Computed values

PET-OMAD-S+D3(BJ) (machine-learned potential) predicts that a 2D form of indium monosulfide has a lowest optical phonon at the zone centre (negative if imaginary) of 35.75 cm⁻¹.
DFT (PBE) gives a 2D form of HfSeTe (on the lattice of WSeTe) a density of states within about 0.2 eV of the Fermi level of 0.923 states/eV per atom.
PBE0@PBE gives tetragonal HfO8Zr3 (space group P-4m2) a computed smallest direct gap of 6.899 eV.
PET-OMat-S (machine-learned potential) predicts that wurtzite AlN (space group P63mc) (-0.8% uniaxial strain along [0001]) has a lowest optical phonon at the zone centre (negative if imaginary) of 233.6 cm⁻¹.
DFT (PBEsol) gives tetragonal MoO6W (space group P4cc) (+0.75% uniaxial strain along [001]) a computed band gap of 0.8 eV.
DFT (PBEsol) gives GdTaO4 (space group P2/c) (+3% biaxial strain in the (100) plane) a lattice constant a of 5.043 Å, a lattice constant b of 5.640 Å, a lattice constant c of 5.496 Å, a density of 8.611 g/cm³, a mean distance to the nearest neighbour of 1.994 Å and a shortest distance from O to its first shell of neighbours of 1.880 Å. As measured, GdTaO4 (P2/c) has a = 5.17 Å (on the paper's own axes).
r2SCAN meta-GGA predicts that trigonal Al3As5Ga3Sb (space group P3m1) (-2% biaxial strain in the (0001) plane) has a lowest optical phonon at the zone centre (negative if imaginary) of 38.52 cm⁻¹.
PET-OMat-S+D3(BJ) (machine-learned potential) predicts that 2H-tungsten diselenide (space group P63/mmc) (+2.4% biaxial strain in the (0001) plane) (remark: without LO-TO splitting) has a highest zone-center phonon frequency of 298 cm-1. When unstrained WSe2 (P63/mmc) is measured, the highest zone-centre phonon is 310 cm⁻¹ (resonant Raman scattering).
DFT (PBEsol) predicts that monoclinic InO3Sc (space group Cm) has an elastic Debye temperature of 403.1 K.
DFT (PBE) predicts that monoclinic Ca2MoO8W (space group C2) (-1.2% uniaxial strain along [010]) has a computed smallest direct gap of 3.284 eV.
HSE06@PBE predicts that cubic BaO6SnSrZr (space group F-43m) (+1.6% biaxial strain in the (001) plane) has a computed band gap of 5.9 eV.
DFT (PBEsol) predicts that cubic Co2NiSe4 (space group Fd-3m) (-3% biaxial strain in the (001) plane) has a density of states within about 0.4 eV of the Fermi level of 0.480 states/eV per atom, an energy relative to the unstrained cell of 19.41 meV/atom and a mean in-plane stress, positive in tension of -6.474 GPa.